InGdPtGe2 (I-4m2) / DFT-r2SCAN / lowest optical phonon at the zone centre (negative if imaginary) 32.42 cm⁻¹
Zn6CdO7 (R3m) / MACE-MPA-0 (machine-learned potential) / lowest optical phonon at the zone centre (negative if imaginary) 33.92 cm⁻¹
Mg4Bi2O (I4/mmm) / DFT-HSE06 / lowest optical phonon at the zone centre (negative if imaginary) 65.36 cm⁻¹
chalcopyrite SnZnP2 / DFT-PBEsol / lowest optical phonon at the zone centre (negative if imaginary) 79.62 cm⁻¹ / mean lattice thermal conductivity at 300 K 39.56 W/(m K) / lattice thermal conductivity across the c axis at 300 K 38.75 W/(m K) / lattice thermal conductivity along the c axis at 300 K 41.18 W/(m K) / mean lattice thermal conductivity at 300 K with a single isotope of each element 45.61 W/(m K); vs measured: thermal conductivity 4.2 W/(m K) (polycrystal, 300 K, flash thermal diffusivity)
Mg7S3Te4 (Imm2) / MACE-MPA-0 (machine-learned potential) / lowest optical phonon at the zone centre (negative if imaginary) 34.86 cm⁻¹
GaCd2CuO4 (I-42m) / DFT-r2SCAN / lowest optical phonon at the zone centre (negative if imaginary) -88.79 cm⁻¹
SnTaSe2 (P-6m2), uniaxial strain ∥ [1-100]: -2.25%, transverse dimensions constant / DFT-r2SCAN / lowest optical phonon at the zone centre (negative if imaginary) 31.59 cm⁻¹
C11b AlCr2 / DFT-PBEsol / lowest optical phonon at the zone centre (negative if imaginary) 218.1 cm⁻¹
B6Ge (R-3m) / rev-vdW-DF2 / lowest optical phonon at the zone centre (negative if imaginary) 144.3 cm⁻¹
PtAu (P-6m2) / HSE12s / lowest optical phonon at the zone centre (negative if imaginary) 100.3 cm⁻¹
CaCu2SiS4 (I-42m) / HSEsol / lowest optical phonon at the zone centre (negative if imaginary) 67.52 cm⁻¹
ordered Ta0.5Nb0.5C (P-6) / PET-MAD-S 1.6 (machine-learned potential) / lowest optical phonon at the zone centre (negative if imaginary) 139.3 cm⁻¹
Kr (Pm-3n), at 3 GPa / r²SCAN+D3(BJ) / lowest optical phonon at the zone centre (negative if imaginary) 33.45 cm⁻¹
BiSbAlS4Cl (Cm) / r²SCAN+D3(BJ) / lowest optical phonon at the zone centre (negative if imaginary) 50.33 cm⁻¹
WAl3 (Pm-3m), on the lattice of TiAl3 / DFT-r2SCAN / lowest optical phonon at the zone centre (negative if imaginary) 183.5 cm⁻¹
half-Heusler TiIrAs (F-43m), at 8 GPa / PET-OMAD-S (machine-learned potential) / lowest optical phonon at the zone centre (negative if imaginary) 203.1 cm⁻¹
ordered In0.5Ga0.5Bi (P-4m2) / DFT-PBEsol (remark: metallic, and in good metals electrons carry most of the heat; the lattice part leaves out scattering by electrons, so may be too high) / lowest optical phonon at the zone centre (negative if imaginary) 22.60 cm⁻¹ / mean lattice thermal conductivity at 300 K 4.345 W/(m K) / lattice thermal conductivity across the c axis at 300 K 4.340 W/(m K) / lattice thermal conductivity along the c axis at 300 K 4.354 W/(m K) / mean lattice thermal conductivity at 300 K with a single isotope of each element 4.352 W/(m K)
Ru2TiWC4 (Pmm2) / SevenNet-0 (machine-learned potential) / lowest optical phonon at the zone centre (negative if imaginary) -64.72 cm⁻¹
NaAg2ScCl6 (R3) / PET-OMat-S (machine-learned potential) / lowest optical phonon at the zone centre (negative if imaginary) 22.75 cm⁻¹
D022 Ni3V (I4/mmm) / DFT-PBEsol / lowest optical phonon at the zone centre (negative if imaginary) 214.2 cm⁻¹
Al6CuRh (Cmmm) / DFT-PBEsol / lowest optical phonon at the zone centre (negative if imaginary) 91.64 cm⁻¹ / electron-phonon coupling constant λ 0.470 / electrons' mean free path at 300 K 10.02 nm
geikielite (MgTiO3) (R-3), +3% biaxial strain in the (11-20) plane / DFT-r2SCAN / lowest optical phonon at the zone centre (negative if imaginary) 205.5 cm⁻¹ / mean electronic relative permittivity 4.355 / long-wavelength refractive index (mean over directions) 2.087; vs measured: unstrained MgTiO3 (geikielite (hexagonal), R-3): refractive index 2.19 (mean index)
Nb4SiGeC2 (P-6m2) / PET-OMat-S (machine-learned potential) / lowest optical phonon at the zone centre (negative if imaginary) 94.64 cm⁻¹
ordered MgS0.2Te0.8 (R3m) / DFT-r2SCAN / lowest optical phonon at the zone centre (negative if imaginary) 28.66 cm⁻¹